DFT-r2SCAN predicts that Cd1 N6 (space group No. 5) (+2.4% uniaxial strain along [100], other dimensions held) (remark: without LO-TO splitting) has an ω_max(Γ) of 2182 cm⁻¹.

DFT-r2SCAN predicts that NiAs-type TiSe (space group No. 194) (+2% biaxial strain in the (11-20) plane) (remark: without LO-TO splitting) has an ω_max(Γ) of 251 cm⁻¹.

DFT-r2SCAN predicts that Ge1 N8 Y6 Zn1 (space group No. 111) (remark: without LO-TO splitting) has an ω_max(Γ) of 645 cm⁻¹.

DFT-r2SCAN gives Pd2 Tl3 (space group No. 164) (remark: without LO-TO splitting) an ω_max(Γ) of 142 cm⁻¹.

r2SCAN+D3(BJ) gives TaOCl2Br (space group C2/m) (remark: without LO-TO splitting) an ω_max(Γ) of 465 cm⁻¹.

SevenNet-0 (machine-learned potential) gives In1 O4 W1 (space group No. 14) (remark: without LO-TO splitting) an ω_max(Γ) of 712 cm⁻¹.

DFT-r2SCAN predicts that Br1 Cl3 Cs1 Mg1 Rb1 (space group No. 107) (+1% biaxial strain in the (001) plane) (remark: without LO-TO splitting) has an ω_max(Γ) of 262 cm⁻¹.

DFT-r2SCAN gives Au1 Ge4 Ni4 Pd1 Rh2 (space group No. 107) (+1.6% biaxial strain in the (001) plane, other dimensions held) (remark: without LO-TO splitting) an ω_max(Γ) of 291 cm⁻¹.

DFT-HSE06 gives S2 Si1 (space group No. 154) (at 3 GPa) (remark: without LO-TO splitting) an ω_max(Γ) of 570 cm⁻¹. Experimentally, S2 Si1 (bulk chain structure of edge-sharing tetrahedra, Ibam) at ambient pressure has a highest zone-centre phonon of 630 cm⁻¹ (Raman).

HSE12s predicts that Cr1 Ti4 (space group No. 87) (+3% biaxial strain in the (001) plane) (remark: without LO-TO splitting) has an ω_max(Γ) of 294 cm⁻¹.

DFT-PBEsol predicts that C6 N6 Na2 Os1 Zn1 (space group No. 225) (remark: without LO-TO splitting) has an ω_max(Γ) of 2162 cm⁻¹.

DFT-r2SCAN predicts that Al2 Mg1 O6 Sn1 (space group No. 146) (+0.5% biaxial strain in the (0001) plane) (remark: without LO-TO splitting) has an ω_max(Γ) of 705 cm⁻¹.

DFT-PBEsol gives I2 Rb1 (space group No. 12) (on the lattice of CsI2) (remark: without LO-TO splitting) an ω_max(Γ) of 165 cm⁻¹.

HISS gives Ag2 Sb1 Ti1 (space group No. 123) (remark: without LO-TO splitting) an ω_max(Γ) of 230 cm⁻¹.

rVV10 gives C2 N2 (space group No. 61) (at 1 GPa) (remark: without LO-TO splitting) an ω_max(Γ) of 2319 cm⁻¹. In experiments on C2 N2 (Pbca) at ambient pressure, the highest zone-centre phonon is 2340 cm⁻¹ (20 K, Raman spectroscopy).

DFT-r2SCAN predicts that Pb4 S4 Se1 Sn1 (space group No. 166) (-2% biaxial strain in the (0001) plane) (remark: without LO-TO splitting) has an ω_max(Γ) of 238 cm⁻¹.

DFT-r2SCAN predicts that MgSbTe2Br (space group C2/m) (on the lattice of MgSbSe2Br) (remark: without LO-TO splitting) has an ω_max(Γ) of 358 cm⁻¹.

DFT-r2SCAN gives Ac1 Cu1 O1 Te1 (space group No. 129) (-1% biaxial strain in the (001) plane) (remark: without LO-TO splitting) an ω_max(Γ) of 410 cm⁻¹.

DFT-r2SCAN gives KNa2VO4 (space group I-42m) (at 2.5 GPa) (remark: without LO-TO splitting) an ω_max(Γ) of 842 cm⁻¹.

GFN1-xTB (tight binding) predicts that hexagonal-diamond Ge (space group No. 194) (-1.2% biaxial strain in the (11-20) plane) (remark: without LO-TO splitting) has an ω_max(Γ) of 238 cm⁻¹. As measured, unstrained Ge (4-layer polytype, P63/mmc) has a highest zone-centre phonon of 299 cm⁻¹ (powder, Raman).

PET-MAD-S 1.6 (machine-learned potential) predicts that K2PbBr4 (space group C2/m) (remark: without LO-TO splitting) has an ω_max(Γ) of 141 cm⁻¹.

DFT-r2SCAN predicts that Mo3 Ta1 Ti2 (space group No. 65) (+2% uniaxial strain along [100]) (remark: without LO-TO splitting) has an ω_max(Γ) of 257 cm⁻¹.

DFT-PBEsol gives Ir2 Rh1 Ta3 Zr6 (space group No. 65) (+2.25% biaxial strain in the (100) plane) (remark: without LO-TO splitting) an ω_max(Γ) of 210 cm⁻¹.

MACE-MPA-0 (machine-learned potential) predicts that Ba3 O9 Sc2 Zr1 (space group No. 164) (+4.5% biaxial strain in the (11-20) plane, other dimensions held) (remark: without LO-TO splitting) has an ω_max(Γ) of 571 cm⁻¹.